Task: estimate the OFR2 result for PtTe2 (platinum ditelluride) (P-3m1) (+1% biaxial strain in the (0001) plane).
Answer: calculated bandgap 0.00 eV
In the lab, PtTe2 (1T monolayer, P-3m1) shows a band gap of 0.51 eV (monolayer, film, scanning tunneling spectroscopy).

Q: What does vdW-DF-cx give for L12 PtNi3 (spins alternating (111) planes) (remark: doubtful: it includes the strain energy of another functional's geometry)?
A: The relative energy E_rel (FM-initialized state taken as zero) is 25.05 meV per Ni atom.

Task: estimate the hybrid DFT (HSE06) result for RbAlS2 (P42/m).
Answer: optical absorption threshold at 10 per micron 5.490 eV, optical reflectivity at a wavelength of 589 nm 6.775 %, refractive index n (λ = 589 nm) 1.704, optical extinction coefficient at a wavelength of 589 nm 0.000, refractive index n (λ = 193 nm) 2.309 and optical extinction coefficient at a wavelength of 193 nm 0.425

Task: estimate the DFT (PBEsol) result for ordered Rb0.5K0.5ClF6 (R-3) (+1% biaxial strain in the (11-20) plane).
Answer: energy relative to the unstrained structure -0.154 meV atom⁻¹ and mean in-plane stress (negative in compression) 0.305 GPa

Task: estimate the MACE-MPA-0 (machine-learned potential) result for CoPd2Zn (P4mm).
Answer: volume 13.9 Å3/atom

Q: What does GFN1-xTB (tight binding) give for B2PAs (I-42d) (+1.6% uniaxial strain along [001])?
A: The effective mass of electrons is 0.40 m0.

Task: estimate the DFT (PBEsol) result for ordered BaCuCrTe0.5S2.5 (Pm).
Answer: volume 21.0 Å3/atom

Q: What does PBE0@PBE give for InF3 (indium trifluoride) (R-3c) (-2% biaxial strain in the (0001) plane)?
A: The calculated bandgap is 7.18 eV.
In the lab, unstrained InF3 (R-3c) shows a band gap of 8.2 eV.

Q: What does SCAN give for Ta2CrMn (Fm-3m)?
A: The volume is 14.1 Å3/atom.

Q: What does DFT-LDA give for AgMgInTe3 (Cm)?
A: The formation energy per atom is -0.34 eV per atom.

Q: What does rev-vdW-DF2 give for LaRuSi2 (Cmcm)?
A: The volume is 19.3 Å3/atom.

Q: What does MS-PBEl give for NbRh4Al (F-43m)?
A: The volume is 15.2 Å3/atom.

Task: estimate the PET-OMat-S (machine-learned potential) result for PtZn3 (I4/mmm).
Answer: volume 14.5 Å3/atom

Q: What does HSE12s give for wurtz-stannite AgCd2GaS4?
A: The calculated minimum vertical band gap is 2.364 eV.
When it is measured, the band gap is 2.28 eV (single crystal, 297 K, optical absorption edge).

Task: estimate the DFT (PBEsol) result for a 2D slab of ordered GeSe0.5Te0.5 (+3% uniaxial strain along a shortest lattice vector, other dimensions held) (remark: doubtful).
Answer: IP 4.52 eV

Q: What does DFT (r2SCAN) give for CrPt4Ni3 (I4/mmm) (remark: doubtful)?
A: The volume is 13.4 Å3/atom.

Q: What does PBE0 give for Cd4SSeTe2 (I-42m)?
A: The optical absorption threshold at 10 per micron is 2.990 eV, the optical reflectivity at a wavelength of 589 nm is 23.69 %, the refractive index n (λ = 589 nm) is 2.879, the optical extinction coefficient at a wavelength of 589 nm is 0.209, the refractive index n (λ = 193 nm) is 2.792 and the optical extinction coefficient at a wavelength of 193 nm is 2.143.

Task: estimate the vdW-DF2 result for CaLaFe4Ge4 (P4/mmm).
Answer: density of states within about 0.2 eV of the Fermi energy 0.655 states/eV per atom, spin polarisation of the electronic states near the Fermi level 5.98 % and maximum spin magnetic moment on a single atom 2.313 μ_B

Task: estimate the DFT-LDA result for Li10Zn4O9 (P42/nmc).
Answer: calculated minimum vertical band gap 2.453 eV

Q: What does HSE06+D3 give for TiCl2 (titanium(II) chloride) (Fmm2) (+1% biaxial strain in the (010) plane, other dimensions held) (remark: doubtful)?
A: The harmonic mean of the directional hole effective masses is 0.647 m0.

Q: What does DFT (r2SCAN) give for Sc4ZrS (C2/c) (at 2 GPa)?
A: The lattice constant a is 15.10 Å, the lattice parameter b is 5.875 Å, the c-axis lattice parameter is 6.305 Å, the density is 3.735 g/cc, the average nearest-neighbor distance ⟨d_NN⟩ is 2.600 Å and the shortest S–neighbor distance in the first coordination shell is 2.461 Å.

Q: What does DFT (r2SCAN) give for IrCo2PtSi4 (Pmmm) (on the lattice of IrCo2NiSi4)?
A: The net spin moment is 0.19 μB/atom.

Q: What does DFT (PBEsol) give for Fe2Pt2PdNi2 (C2/m) (+1% uniaxial strain along [001])?
A: The lattice constant a is 8.173 Å, the lattice parameter b is 3.717 Å, the c-axis lattice parameter is 5.970 Å, the density is 13.46 g/cc, the average nearest-neighbor distance ⟨d_NN⟩ is 2.554 Å and the shortest Pd–neighbor distance in the first coordination shell is 2.593 Å.

Q: What does OFR2 give for Sc2OsPd (P4/mmm)?
A: The density of states within about 0.2 eV of the Fermi energy is 0.306 states/eV per atom.